compound  symmetry  case  functional  V/N [Å³/atom]  measured
orthorhombic ordered Hg0.75Zn0.25S  Amm2, #38  Ima2 ordered phase  r²SCAN  24.4  -
Ta3CoNi2Si3  P3m1  -  r²SCAN  15.0  -
monoclinic AlCl6Y  C2, #5  under biaxial strain of -2% in the (001) plane  HSE06+D3  26.2  -
monoclinic MgPbSe6Sn4  P2/m, #10  -  PET-OMat-S (machine-learned potential)  27.2  -
tetragonal As4Mg2SiSn  I-4, #82  under biaxial strain of -1% in the (100) plane  r²SCAN  25.2  -
tetragonal Li5PSe  P4/mmm, #123  -  MACE-MPA-0 (machine-learned potential)  15.4  -
MgLaPd  P-62m  -  optPBE-vdW  24.3  -
InGa5P3Sb3  P3m1  -  PET-OMat-S (machine-learned potential)  26.3  -
rhombohedral Hg2Se3Te2Zn3  R3m, #160  -  r²SCAN  27.7  -
tetragonal Ge2Pb3Sn  I-4m2, #119  under biaxial strain of -1.5% in the (001) plane  r²SCAN  33.6  -
cubic Se2Sn  Pa-3, #205  -  rev-vdW-DF2  25.5  Se2Sn (P-3m1): volume 25.64 Å³/atom (diffraction)
monoclinic MnRuSi  Cm, #8  -  GGA-PBEsol  11.8  -
cubic FeGaMn6O2  Fm-3m, #225  -  GGA-PBEsol  11.3  -
TaNb5As6  Amm2  -  PET-OMat-S (machine-learned potential)  17.8  -
rhombohedral CdMg3Se2Te2  R3m, #160  at 2 GPa  GGA-PBEsol  28.7  -
orthorhombic FeMn2Sn3  Cmmm, #65  -  GGA-PBEsol  17.6  -